Computed values

We ran r²SCAN+rVV10 on Cu3MgBr5 [P1] and found that its computed band-gap energy is 1.6 eV. When SrCa2P2 [P-3m1] is calculated with HSE06, the computed band-gap energy is 2.3 eV. When silver indium sulfide [I-4m2, tetragonal] is calculated with PBE, the computed band-gap energy is 2.4 eV. In the lab, AgInS2 (chalcopyrite, I-42d) shows a band gap of 1.9 eV (direct, at unspecified low temperature, electroreflectance). We ran r2SCAN on Cs8LaFe [P-3m1, trigonal] and found that its computed band-gap energy is 0.0 eV. We ran HSE06 on Pb2PO3F3 [Cc, monoclinic] and found that its computed band-gap energy is 5.1 eV. We ran PBE on ZrNi [I4/m, tetragonal] (nonmagnetic calculation) and found that its computed band-gap energy is 0.0 eV. Experimentally, ZrNi (CrB type, Cmcm) has a band gap of 0 eV (a metal, no gap). We ran optB86b-vdW on HgGaI4 [P-1, triclinic] and found that its computed band-gap energy is 1.6 eV. When CaAc2Te2F4 [P-3m1, trigonal] is calculated with HSE06, the computed band-gap energy is 3.1 eV. We ran DD-r²SCANH with spin-orbit coupling on Rb2HfO3 [C2/m, monoclinic] and found that its computed band-gap energy is 6.4 eV. When Cs3Ag3Bi2 [R-3m, rhombohedral] is calculated with HSE06 with spin-orbit coupling, the computed band-gap energy is 1.4 eV. When Pb2MgF6 [I4/mmm] is calculated with HSE06, the computed band-gap energy is 6.1 eV. We ran PBE0 on BeAl2O4 [P-3m1] and found that its computed band-gap energy is 9.2 eV. Experimentally, BeAl2O4 (Pnma) has a band gap of 9.0 eV (single crystal, 300 K, estimate from VUV reflection and luminescence excitation spectra). We ran HSE06 on MgZrN2 [I41/amd, tetragonal] and found that its computed band-gap energy is 1.6 eV. We ran r²SCAN+rVV10 on K3TaS4 [Pnma, orthorhombic] and found that its computed band-gap energy is 3.1 eV. We ran HSE06 on LiGaSi2N4 [Pc, monoclinic] and found that its computed band-gap energy is 5.3 eV. When thiogallate-type cadmium aluminum selenide is calculated with HSE06, the computed band-gap energy is 3.1 eV. Experimentally, it has a band gap of 3.08 eV (13 K, optical energy gap). When lead metastannate [P6322, hexagonal] is calculated with r2SCAN, the computed band-gap energy is 3.5 eV. Experimentally, PbSnO3 (Fd-3m) has a band gap of 2.8 eV (powder, UV-vis diffuse reflectance). When Cs3PaO4 [Pmmm, orthorhombic] is calculated with HSE06, the computed band-gap energy is 2.5 eV. When lithium fluorosulfonate [P63, hexagonal] is calculated with DD-r²SCANH, the computed band-gap energy is 11.9 eV. When Na3Ni2(SO4)2F3 [Fmm2, orthorhombic] is calculated with r2SCAN, the computed band-gap energy is 3.4 eV. We ran HSE06 on Li2ZrWN4 [I-4, tetragonal] and found that its computed band-gap energy is 3.0 eV. We ran HSEsol on MgZnTe2 [R3m] and found that its computed band-gap energy is 2.4 eV. We ran GW (G0W0 from HSE06) on In3SbSeS2 [P3m1] (start: HSE06) and found that its computed band-gap energy is 0.4 eV. We ran HSE06 on LaAlGeI2 [R3m, rhombohedral] and found that its computed band-gap energy is 1.7 eV. We ran r2SCAN on U2CoOs [C2, monoclinic] (nonmagnetic calculation) and found that its computed band-gap energy is 0.0 eV. We ran HSE06 on PbZnF6 [R-3, rhombohedral] and found that its computed band-gap energy is 4.3 eV. We ran DD-RSH-CAM with spin-orbit coupling on Al3AsP2 [Cmc21, orthorhombic] and found that its computed band-gap energy is 2.7 eV. We ran r2SCAN on CoBe3 [Pm-3n] and found that its computed band-gap energy is 0.0 eV. When CaCd4O5 [I4/m, tetragonal] is calculated with r2SCAN, the computed band-gap energy is 0.8 eV. When Cu3BS3 [Cc, monoclinic] is calculated with HSE06, the computed band-gap energy is 2.5 eV. We ran HSEsol on PbBr2 [P21/m] and found that its computed band-gap energy is 3.5 eV. When PbBr2 (Pnma) is measured, the optical gap is 3.97 eV (8 K, polarized reflectance). When RbAu3S2 [P63/mmc, hexagonal] is calculated with HSE06, the computed band-gap energy is 1.7 eV.